| formula | symmetry | system | theory | remark | result | measured |
|---|---|---|---|---|---|---|
| indium gallium nitride (In3GaN4) | P3m1, no. 156 | - | DFT-LDA | - | volume 14.0 Å³/atom | - |
| Ta4CN | P312, no. 149 | under biaxial strain of +0.8% in the (11-20) plane | PET-MAD-S 1.6 (machine-learned potential) | - | energy relative to the unstrained cell 2.130 meV/atom; mean in-plane stress, positive in tension 3.238 GPa | - |
| HfTi3O8 | C222 | -3% biaxial strain in the (001) plane, other dimensions held | GGA-PBEsol | - | calculated band gap 2.25 eV | - |
| titanium niobium tantalum silicide (TiNbTa2Si8) | C222, no. 21 | - | GGA-PBE | - | calculated band gap 0.00 eV | - |
| MgCuO2 | P-6m2 | - | AM05 | - | volume 10.9 Å³/atom | - |
| calcium manganite | Pnma, no. 62 | - | PW91 | not the ground state | largest spin moment on one atom 2.646 μB | ordered moment = 2.75 μB (orthorhombic perovskite, for Mn) |
| barium lead zirconium oxide (BaPbZr2O6) | Amm2, no. 38 | +4.5% biaxial (001) strain at constant perpendicular cell length | AM05 | doubtful | hole mass (harmonic mean over directions) 1.465 m_e | - |
| BiSbI6 | - | free-standing 2D crystal | GGA-PBEsol | - | lattice constant a 7.504 Å; mean distance to the nearest neighbour 3.022 Å; height between the outermost atoms 3.572 Å; shortest distance from I to its first shell of neighbours 3.014 Å; longest distance from I to its first shell of neighbours 3.072 Å | - |
| intermetallic PdNi5Al6 | C2/m, no. 12 | - | GGA-PBEsol | - | shortest distance from Ni to its first shell of neighbours 2.472 Å; longest distance from Ni to its first shell of neighbours 2.530 Å | - |
| zinc cadmium oxide (ZnCdO2) | P4/mmm, no. 123 | external pressure of 3 GPa | GGA-PBEsol | - | density of states at the Fermi level 0.051 states/eV per atom | - |
| intermetallic PtNi | R-3m, no. 166 | - | GGA-PBE | - | density of states within about 0.2 eV of the Fermi level 1.403 states/eV per atom; mean Fermi velocity 3.425 10⁵ m/s; spin polarisation near the Fermi level -63.26 %; largest spin moment on one atom 0.765 μB | Ni0.5Pt0.5 (alloy, Fm-3m): ordered moment = 0.28 μB (for Ni, magnetic diffuse neutron scattering) |
| Co2NiCu2 | P3m1 | - | GGA-PBEsol | doubtful | density of states within about 0.2 eV of the Fermi level 0.842 states/eV per atom; spin polarisation near the Fermi level -60.37 % | - |
| Ru4PdNi3Si4 | Pm | +0.5% uniaxial strain along [010] | GGA-PBEsol | - | density of states within about 0.4 eV of the Fermi level 0.717 states/eV per atom; energy relative to the unstrained cell 0.228 meV/atom; uniaxial stress, positive in tension 1.265 GPa | - |
| Sr6PbSnO2 | P4/mmm | -2% uniaxial strain along [100] | MACE-MPA-0+D3(BJ) (machine-learned potential) | - | volume 26.4 Å³/atom | - |
| SnPI | Cm, no. 8 | - | GGA-PBEsol | - | shortest distance from Sn to its first shell of neighbours 2.524 Å; longest distance from Sn to its first shell of neighbours 2.612 Å | - |
| ScTaO4 | P-4m2 | - | WC | doubtful: it includes the strain energy of another functional's geometry | formation energy -3.26 eV/atom | - |
| magnesium zinc oxide (MgZnO2) | Pmc2_1, no. 26 | uniaxial [100] strain of +1.6%, laterally clamped | PET-MAD-S 1.6 (machine-learned potential) | - | lowest optical phonon at the zone centre (negative if imaginary) 102.3 cm⁻¹ | - |
| Pt7NiGe3Si5 | Pm, no. 6 | - | r²SCAN | - | density of states within about 0.4 eV of the Fermi level 0.257 states/eV per atom | - |
| LiGaSSe | P3m1, no. 156 | - | PBE+D3(BJ) | - | density of states within about 0.2 eV of the Fermi level 0.190 states/eV per atom | - |
| magnesium iodide | R-3m, no. 166 | - | PBE+D3(BJ) | - | shear modulus (Hill average) 10.43 GPa; Young's modulus (Hill average) 26.11 GPa; elastic constant C11 49.25 GPa; elastic constant C12 13.50 GPa; elastic constant C13 6.13 GPa | - |
| ScGa3O6 | Cm | - | GGA-PBEsol | doubtful | volume 10.5 Å³/atom | - |
| hafnium tin oxide (Hf2SnO6) | I4/mmm, no. 139 | external pressure of 4 GPa | HSE06@PBE | - | calculated smallest direct gap 3.714 eV | - |
| intermetallic LaCuAl3 | I4mm, no. 107 | - | SevenNet-0 (machine-learned potential) | - | volume 19.8 Å³/atom | - |
| FePdB2 | Amm2 | -1.2% biaxial strain in the (001) plane | GGA-PBE | - | longest distance from Fe to its first shell of neighbours 2.199 Å; strain normal to the (001) plane 1.849 % | - |
| InBNP | P3m1, no. 156 | - | rev-vdW-DF2 | - | formation energy 0.21 eV/atom | - |
| BaTiIr6Si4 | P6/mmm | - | GGA-PBEsol | - | formation energy -0.52 eV/atom | - |
| clinoenstatite-type magnesium metagermanate | - | external pressure of 3 GPa | GGA-PBE | - | volume 11.1 Å³/atom | MgGeO3 (C2/c) at ambient pressure: volume = 10.88 Å³/atom (293 K, diffraction) |
| gallium aluminum antimonide (GaAl4Sb5) | Cm, no. 8 | - | GGA-PBEsol | - | formation energy -0.11 eV/atom | - |
| zirconium aluminum nitride (Zr4AlN3) | P6_3/mmc, no. 194 | external pressure of 7.5 GPa | PET-OMAD-S (machine-learned potential) | - | volume 13.4 Å³/atom | - |
| PdNiGeSi | P4mm, no. 99 | +1.6% biaxial (100) strain at constant perpendicular cell length | PET-OMat-S (machine-learned potential) | - | energy relative to the unstrained cell 6.427 meV/atom; mean in-plane stress, positive in tension 4.444 GPa | - |
| tungsten chromium boride (WCr2B3) | Amm2, no. 38 | under biaxial strain of +2% in the (001) plane | GGA-PBE | - | volume 9.4 Å³/atom | - |
| CuGaSSe | Pmm2 | -2% biaxial strain in the (001) plane | GGA-PBE | - | energy relative to the unstrained cell 4.797 meV/atom; mean in-plane stress, positive in tension -1.818 GPa | - |